First-principles data

Task: estimate the DFT-PBEsol result for CuZnHgBSe$_{4}$ (space group I$\bar{4}$) (remark: doubtful: the gap is so narrow that the bands may be inverted).
Answer: hole mass (harmonic mean over directions) 0.199 m_e

Task: estimate the SevenNet-l3i5 (machine-learned potential) result for IrCuS$_{4}$ (space group Cmmm).
Answer: energy of formation -0.01 eV/atom

Q: What does DFT-r2SCAN give for Sc2AlBN4 (space group Pm)?
A: The mean electron mass is 1.42 m_e.

Task: estimate the DFT-PBEsol result for Pd$_{6}$AgAl$_{2}$ (space group Fmmm).
Answer: volume 14.5 Å³/atom

Task: estimate the DFT-r2SCAN result for Hf2Ni2Au (space group P4/mbm) (remark: doubtful: it includes the strain energy of another functional's geometry).
Answer: energy of formation -0.60 eV/atom

Task: estimate the DFT-PBEsol result for Co2PtNi2Al5 (space group I4mm).
Answer: calculated band gap 0.00 eV

Q: What does optB88-vdW give for IrCu3Al4 (space group P4/mmm)?
A: The density of states within about 0.2 eV of the Fermi level is 0.332 states/eV per atom.

Q: What does DFT-r2SCAN give for ZrAl3-type Pd3In (space group I4/mmm) (+0.5% uniaxial strain along [001])?
A: The calculated band gap is 0.00 eV.

Q: What does OFR2 give for Ta$_{5}$Cr$_{4}$ (space group I4/mmm) (remark: doubtful: it includes the strain energy of another functional's geometry)?
A: The energy of formation is 0.05 eV/atom.

Task: estimate the optB88-vdW result for C14 TiCr$_{2}$ (space group P6$_{3}$/mmc) (-1% biaxial strain in the (0001) plane).
Answer: calculated band gap 0.00 eV

Task: estimate the evGW0@r2SCAN result for Ge$_{2}$Sb$_{2}$Se$_{5}$ (space group Cm) (+1% uniaxial strain along [100]).
Answer: calculated smallest direct gap 0.182 eV

Task: estimate the DFT-PBEsol result for Co$_{2}$Al$_{5}$ (space group R$\bar{3}$m) (spins ferromagnetic).
Answer: volume 13.7 Å³/atom
Experimentally, Co2Al5 (P63/mmc) has a volume of 13.67 Å³/atom (diffraction).